{"compound": "Zr3NbTa2Au4", "space_group": "Amm2", "method": "HSE06 hybrid DFT", "computed energy gap [eV]": 0.0}
{"compound": "Ca2Pd2Ga(1 0 0) slab", "space_group": "C2/c, no. 15", "system": "9.5 Å film", "method": "r2SCAN meta-GGA", "computed energy gap [eV]": 0.0}
{"compound": "Mo2S3Te", "space_group": "P2/m, no. 10", "method": "HSE06+D3", "computed energy gap [eV]": 1.1}
{"compound": "Y5RuAg4", "space_group": "P4/mmm", "system": "(101) surface, 10.3 Å film", "method": "HSE12s", "computed energy gap [eV]": 0.0}
{"compound": "GaAl2P2Sb", "space_group": "I-4m2, no. 119", "method": "HSE06 hybrid DFT", "computed energy gap [eV]": 1.7}
{"compound": "HfTi2O", "system": "(100) film, about 9 Å thick (on the ordered crystal's own axes)", "method": "DFT (PBEsol)", "computed energy gap [eV]": 0.0}
{"compound": "MoNi2Al(1 1 0) slab", "space_group": "P4/mmm, no. 123", "system": "5.7 Å film", "method": "MS-B86bl", "computed energy gap [eV]": 0.0}
{"compound": "Ca2SnO4", "space_group": "Pbam", "measured": "band gap 5.05 eV", "method": "HSE06 hybrid DFT", "computed energy gap [eV]": 4.5}
{"compound": "Y2AlFeI2", "space_group": "Cm", "method": "HSE06+D3(BJ)", "computed energy gap [eV]": 0.0}
{"compound": "Sc2Mn3Zn2Cd2", "space_group": "Fmm2, no. 42", "method": "HISS", "computed energy gap [eV]": 0.0}
{"compound": "MnRuBi4", "space_group": "P2/m, no. 10", "method": "vdW-DF-cx", "computed energy gap [eV]": 0.0}
{"compound": "CoCu3Al5(1 0 0) slab", "space_group": "I-4m2, no. 119", "system": "4.0 Å film", "method": "DFT (PBEsol)", "computed energy gap [eV]": 0.0}
{"compound": "Cs3IrF6", "space_group": "C2/m, no. 12", "method": "r2SCAN+rVV10+SOC", "computed energy gap [eV]": 2.7}
{"compound": "α-titanium(10-11) slab", "system": "15.4 Å film", "measured": "bulk Ti (P63/mmc): band gap 0 eV (a metal, no gap)", "method": "HSE06 hybrid DFT", "computed energy gap [eV]": 0.0}
{"compound": "Pb4CdS5", "space_group": "I4/m, no. 87", "method": "HISS", "computed energy gap [eV]": 1.6}
{"compound": "GeSSe", "space_group": "P21/c", "method": "HSE06+D3", "computed energy gap [eV]": 3.2}